DFT results

When Ni₂SiO₄ spinel is calculated with vdW-DF2, the largest local spin magnetic moment μ_spin is 1.581 μB. In the lab, Ni2SiO4 (Pnma) shows an ordered moment of 2.08 μB (for Ni, 2 K, neutron powder diffraction).
When Al2V2O7 [C2/c] is calculated with DFT-r2SCAN, the largest local spin magnetic moment μ_spin is 1.033 μB.
When the (110) surface of NbMnIrAl [F-43m] (10.7 Å film) is calculated with HISS, the largest local spin magnetic moment μ_spin is 4.341 μB.
We ran r2SCAN+D3(BJ)+SOC on a 2D sheet of monoclinic MoMgF₆ [C2/m] (layer count 1) and found that its largest local spin magnetic moment μ_spin is 1.720 μB and its highest atom-resolved orbital moment mL in absolute value is 0.085 μB.